CuNiRu2 in P3m1 by r²SCAN -> volume 13 Å³ per atom
C2TiW in P-6m2 by SevenNet-l3i5 (machine-learned potential) -> volume 10 Å³ per atom
alpha-alane (AlH3), at p = 15 GPa by GGA-PBE -> volume 7 Å³ per atom [measured: AlH3 (Pnnm) at ambient pressure: volume = 9.52 Å³/atom (293 K, diffraction)]
Al in Fm-3m by GGA-PBEsol -> volume 16 Å³ per atom [measured: volume = 16.60 Å³/atom (diffraction)]